B11 ZrAg, +1.2% uniaxial strain along [110] by PBEsol => cell parameter a 3.467 angstrom, c-axis lattice parameter 6.481 angstrom, density 8.490 g/cm³, mean NN distance 2.873 angstrom, minimum distance from Zr to its nearest neighbors 2.895 angstrom, maximum first-shell bond length around zirconium 3.467 angstrom; vs experiment: unstrained ZrAg (B11, P4/nmm): a = 3.471, c = 6.603 Å
2H-zinc sulphide by HSE06 => theoretical band gap 3.6 eV; vs experiment: band gap 3.91 eV (2H, 2 K, gap at Gamma)
TaWNb2 (space group No. 225) by r2SCAN => softest optical mode frequency at q = 0 (negative if unstable) 142.3 1/cm, EPC constant λ 0.707, average distance an electron travels between collisions at 300 K 5.300 nm
BeZnS2 (space group No. 156), -1.5% biaxial strain in the (0001) plane by GW (G0W0@PBE) => theoretical lowest direct bandgap 4.532 eV
MoAu3 (space group No. 225) by LDA (remark: not the ground state) => V/N 16 Å³/atom
RuCuNb2 (space group No. 123) by r2SCAN => elastic constant C13 188.1 GPa, elastic constant C33 226.1 GPa, elastic constant C44 65.32 GPa, free-carrier plasma energy averaged over all directions 4.760 eV, free-carrier plasma energy in the ab plane 5.375 eV, intraband plasma frequency ω_p (E ∥ c) 3.193 eV
alpha-germanium telluride, +1% biaxial strain in the (11-20) plane by PBEsol => strain along the (11-20) plane normal -0.450 %
RuCoNiAl3 (space group No. 99), on the lattice of RuIrNiAl3 by PBEsol => theoretical band gap 0.0 eV
V (space group Im-3m), +1.5% uniaxial strain along [001], other dimensions held by PBEsol => phonon-induced electrical resistivity parallel to the basal plane at 300 K 25.10 μΩ-cm, c-axis resistivity due to electron-phonon scattering at 300 K 25.47 μΩ-cm, average distance an electron travels between collisions at 300 K 1.551 nm; vs experiment: unstrained V (Im-3m): resistivity 19.9 μΩ cm (295 K, ideal, residual resistivity subtracted), resistivity 20.1 μΩ cm (298 K)
CaC2 (space group I4/mmm), +1.6% biaxial strain in the (100) plane by PBEsol => c-axis lattice parameter 6.437 angstrom, density 2.249 g/cm³, mean NN distance 1.705 angstrom, minimum distance from Ca to its nearest neighbors 2.586 angstrom, maximum first-shell bond length around calcium 2.784 angstrom, strain along the (100) plane normal -0.718 %; vs experiment: unstrained CaC2 (C11 tetragonal, I4/mmm): density 2.22 g/cm³; unstrained CaC2 (I, tetragonal, I4/mmm): a = 3.89, c = 6.38 Å
CaMg2Sb2 (space group No. 164), -0.5% biaxial strain in the (0001) plane by PBEsol => strain along the (0001) plane normal 0.335 %
dizirconium silicide (space group No. 140) by r2SCAN => ρ_0λ along c 11.97 10⁻¹⁶ Ω m²
SnGeSe4 (space group I-4) by PBEsol => cell parameter a 5.824 angstrom, c-axis lattice parameter 10.11 angstrom, density 4.913 g/cm³, mean NN distance 2.402 angstrom
InGa2P2As (space group No. 156) by PET-OMat-S (machine-learned potential) => elastic constant C44 32.16 GPa, Poisson's ratio (Voigt–Reuss–Hill average) 0.259, theoretical Vickers hardness (H_v, empirical model) 5.451 GPa, polycrystalline longitudinal sound velocity 4.928 km/s, v_t (polycrystal) 2.812 km/s, Debye temperature from elastic wave velocities 323.9 K
Ti3AlC (space group No. 221), -2.25% biaxial strain in the (001) plane by PBEsol => density of electronic states g(E) within roughly 0.2 eV on either side of the Fermi level 0.589 states/eV per atom, free-carrier plasma energy averaged over all directions 3.200 eV, free-carrier plasma energy in the ab plane 3.049 eV, intraband plasma frequency ω_p (E ∥ c) 3.483 eV, mean ρ_0 × λ over crystal directions 15.14 10⁻¹⁶ Ω m², basal-plane resistivity scaling figure of merit (ρ_0λ) 16.50 10⁻¹⁶ Ω m²
rock-salt TiC (space group Fm-3m), -1.5% uniaxial strain along [111], other dimensions held by PBEsol => electron-phonon resistivity at 300 K 11 μΩ-cm; vs experiment: unstrained TiC (cubic (A1), Fm-3m): resistivity 68 μΩ cm
A15 Ti3Hg by RPBE => V/N 18 Å³/atom; vs experiment: volume 17.44 Å³/atom (diffraction)
rock salt quicklime (space group No. 225), at 16 GPa by LDA => elastic constant C44 80.22 GPa, Poisson's ratio (Voigt–Reuss–Hill average) 0.270, polycrystalline longitudinal sound velocity 9.307 km/s, v_t (polycrystal) 5.227 km/s, Debye temperature from elastic wave velocities 760.2 K; vs experiment: CaO (Fm-3m) at ambient pressure: C44 81 GPa (single crystal, single-crystal ultrasonics), Poisson's ratio 0.21 (300 K, isotropic average from elastic moduli), transverse speed of sound 4.92 km/s (298 K), Debye temperature 670 K (298 K, from elastic constants); CaO (rock salt, Fm-3m) at ambient pressure: longitudinal speed of sound 8.118 km/s (298 K, Hill average of single-crystal constants, ultrasonic pulse)
frankdicksonite (barium fluoride), at 7.5 GPa by PET-OMAD-S (machine-learned potential) => direction-averaged lattice contribution to the thermal conductivity at 300 K 17.21 W/(m K), mean κ_lat of the monoisotopic crystal at T = 300 K 17.32 W/(m K); vs experiment: BaF2 (fluorite, Fm-3m) at ambient pressure: thermal conductivity 0.12 W/(cm K) (single crystal, 273 K)
Ru3Ag (space group P4/mmm) by PBEsol => elastic constant C13 189.8 GPa, elastic constant C33 320.8 GPa, elastic constant C44 137.4 GPa, free-carrier plasma energy averaged over all directions 6.897 eV, free-carrier plasma energy in the ab plane 7.685 eV, intraband plasma frequency ω_p (E ∥ c) 4.960 eV
LiF (space group Fm-3m), at 20 GPa by PBEsol => theoretical lowest direct bandgap 10.93 eV; vs experiment: LiF (NaCl structure, Fm-3m) at ambient pressure: band gap 13.6 eV
ReAl2 (space group P63/mmc) by PBEsol => ΔH_f 0.3 eV atom⁻¹
zinc-blende ZnSe (space group F-43m), +1% uniaxial strain along [001] by PBEsol => hole conductivity effective mass (directional harmonic mean) 0.215 m_e, energy difference ΔE with respect to the unstrained lattice 0.310 meV per atom, uniaxial stress (tension positive) 0.503 GPa; vs experiment: unstrained ZnSe (zincblende, F-43m): hole mass 0.6 m_e (300 K)
K4I3Br (space group No. 221) by PBEsol => density 3.093 g/cm³, mean NN distance 3.459 angstrom, cell parameter a 6.919 angstrom, mean I–neighbor distance (6 nearest neighbors) 3.459 angstrom, mean Br–neighbor distance (6 nearest neighbors) 3.459 angstrom
HfPd2Li (space group Fm-3m) by PET-OMAD-S (machine-learned potential) => V/N 16 Å³/atom
SrGaSnH (space group No. 156) by PET-OMAD-S (machine-learned potential) => elastic constant C44 30.54 GPa, Poisson's ratio (Voigt–Reuss–Hill average) 0.230, polycrystalline longitudinal sound velocity 3.798 km/s, v_t (polycrystal) 2.248 km/s, Debye temperature from elastic wave velocities 268.1 K
BN (space group F-43m), +2% biaxial strain in the (001) plane by GLLB-SC => hole conductivity effective mass (directional harmonic mean) 0.524 m_e
rock-salt CsBr (space group Fm-3m) by PBEsol => theoretical band gap 4.3 eV; vs experiment: CsBr (Pm-3m): band gap 7.3 eV
Li4H3I (space group No. 221) by PET-OMAD-S (machine-learned potential) => V/N 16 Å³/atom
NiB (space group Cmcm), -2.4% biaxial strain in the (100) plane by AM05 => density of electronic states g(E) within roughly 0.2 eV on either side of the Fermi level 0.289 states/eV per atom, average v_F 4.390 10⁵ m/s, energy difference ΔE with respect to the unstrained lattice 11.44 meV per atom, mean in-plane stress (negative in compression) -10.39 GPa
rock salt scandium arsenide, +1% biaxial strain in the (001) plane by r2SCAN => electron-phonon resistivity at 300 K 19 μΩ-cm; vs experiment: unstrained ScAs (Fm-3m): resistivity 219 μΩ cm (powder, 300 K, four-lead)
tetragonal magnesium hydride, at 7.5 GPa by HSE06@PBE => theoretical lowest direct bandgap 6.033 eV